Calculated properties

Crystal, Symmetry, System, Functional, Remark, Result, lab value
beta-V2N, P-31m, -, LDA, -, N(E) within ~0.4 eV of EF 0.588 states/eV per atom, -
TaNb, R-3m, -, r2SCAN-L, -, N(E) within ~0.4 eV of EF 0.958 states/eV per atom, -
Cr2TiSe4, "C2/m, No. 12", -, r²SCAN, -, volume per atom 20.3 Å3/atom, -
NaCdInS3, "Cm, No. 8", -, HSE06, -, mean Na–neighbor distance (4 nearest neighbors) 2.732 Å, -
CaTlSCl, -, "2D slab, two layers, parallel, Tl over Ca", LAK, -, calculated lowest direct bandgap 1.506 eV, -
B27-TiB, -, -, r²SCAN, -, formation energy -0.89 eV atom⁻¹, "formation enthalpy -160.2 kJ/mol (orthorhombic, 298 K)"
YSiGe, "P6/mmm, No. 191", 1 + 1 superlattice, PET-OMAD-S (machine-learned potential), -, c11 104.2 GPa; c12 114.1 GPa; c13 36.26 GPa; c33 132.1 GPa; c44 32.14 GPa, -
rock salt InAs, "Fm-3m, No. 225", -, SOGGA, -, ν (Hill average) 0.332; polycrystalline longitudinal sound velocity 4.028 km s⁻¹; transverse wave speed cT in a polycrystalline solid 2.021 km s⁻¹; Debye temperature from elastic constants 240.0 K, "InAs (F-43m): Poisson's ratio 0.282 (isotropic average of measured elastic constants), longitudinal speed of sound 4.28 km/s, transverse speed of sound 2.35 km/s, Debye temperature 249 K (bulk value)"
TiPt2Se3S3, R3, 1 + 1 superlattice, r2SCAN+D3(BJ), -, average electron effective mass 1.61 m_0, -
Mn2AlGa, "P4/mmm, No. 123", -, HSE06, -, N(E) within ~0.4 eV of EF 0.403 states/eV per atom; near-EF spin polarization -41.15 %; largest atomic spin magnetic moment 3.544 μB, -
ZrPdPtSiGe, "C222, No. 21", 2 + 2 superlattice, PET-OMAD-S (machine-learned potential), -, volume per atom 16.2 Å3/atom, -
NbVTe4, P-3m1, 3 + 3 superlattice, rev-vdW-DF2, -, N(E) within ~0.4 eV of EF 0.757 states/eV per atom; near-EF spin polarization 16.34 %; largest atomic spin magnetic moment 0.875 μB, -
HfZrTeSe, Pm, 2 + 2 superlattice, PBEsol, -, volume per atom 21.6 Å3/atom, -
MnIr2Co, "P4/mmm, No. 123", -, LDA, doubtful: it includes the strain energy of another functional's geometry, formation energy -0.08 eV atom⁻¹, -
Bi2VSbO8, "P2/c, No. 13", 2 + 2 superlattice, WC, doubtful: it includes the strain energy of another functional's geometry, formation energy -1.58 eV atom⁻¹, -
Ti2GaO, "P63/mmc, No. 194", -, BEEF-vdW, -, volume per atom 13.1 Å3/atom, -